Simulation summary

When Cd2MgZnTe4 in Aem2 is calculated with DFT-PBE, the electron band mass is 0.09 m_e.

When Eu2Mn9Ru5 in I-42m is calculated with PBE+U, the highest spin moment of any atom is 6.670 μB.

When trigonal VWCN in P3m1 (with the lattice vectors of NbWCN) is calculated with DFT-PBE, the average DOS within approximately ±0.2 eV of the Fermi level is 0.188 states/eV per atom and the Fermi velocity averaged over the Fermi surface is 2.517 10⁵ m/s.

We ran DFT-PBEsol on hexagonal LaPd2In in P63/mmc (pressure: 4 GPa) and found that its average volume per atom is 21 Å³/atom. In experiments on LaPd2In (P63/mmc) at ambient pressure, the volume is 21.84 Å³/atom (293 K, diffraction).

When tetragonal HfGeO4 (hafnium germanate) in I-4m2 is calculated with MACE-MPA-0 (machine-learned potential), the average volume per atom is 13 Å³/atom. Experimentally, HfGeO4 (I41/a) has a volume of 10.34 Å³/atom (diffraction).

We ran DFT-r2SCAN on tetragonal ZrGeO4 (zirconium orthogermanate) in P-4m2 and found that its calculated band gap E_g is 1.4 eV.

We ran DFT-PBEsol on rhombohedral TaNb2C3 in R32 (+1.5% axial strain in the [0001] direction) and found that its lattice parameter a is 5.225 Å, its c lattice constant is 8.707 Å, its density is 9.747 g cm⁻³, its average nearest-neighbor distance ⟨d_NN⟩ is 2.263 Å, its smallest first-neighbour distance of niobium is 2.263 Å and its longest Nb–neighbour distance in the first coordination sphere is 2.274 Å.

We ran PET-MAD-S 1.6 (machine-learned potential) on orthorhombic Cd3BiAs in Cmme (remark: doubtful: it relaxed to a cell whose proportions differ from the given one's by over 8%) and found that its E_f is 0.0 eV/atom.

When HfTiO4 in P21/m is calculated with DFT-PBE (remark: doubtful: it includes the strain energy of another functional's geometry), the E_f is -3.3 eV/atom. Measurements on HfTiO4 (orthorhombic alpha-PbO2 type, disordered, Pbcn) find a formation enthalpy of -2034 kJ/mol (powder, 298 K, oxide-melt solution calorimetry with tabulated oxide enthalpies).

We ran DFT-PBE on PtPd2NiSi4 in Pm (-0.75% biaxial strain in the (001) plane) and found that its average DOS within approximately ±0.2 eV of the Fermi level is 0.315 states/eV per atom, its elastic strain energy is 1.155 meV atom⁻¹ and its average of the two in-plane principal stresses (tension taken as positive) is -1.694 GPa.

We ran DFT (LDA) on tetragonal Ca2ZnMoO6 in I4/m (remark: doubtful: it includes the strain energy of another functional's geometry) and found that its E_f is -2.7 eV/atom.

When hexagonal LaAl2 (lanthanum dialuminide) in P6/mmm is calculated with DFT-r2SCAN, the density is 4.348 g cm⁻³, the average nearest-neighbor distance ⟨d_NN⟩ is 2.890 Å, the lattice parameter a is 4.624 Å, the c lattice constant is 3.978 Å and the Al-site bond length averaged over the 3 nearest neighbours is 2.670 Å. As measured, LaAl2 (Fd-3m) has a density of 4.74 g/cm³ (X-ray density).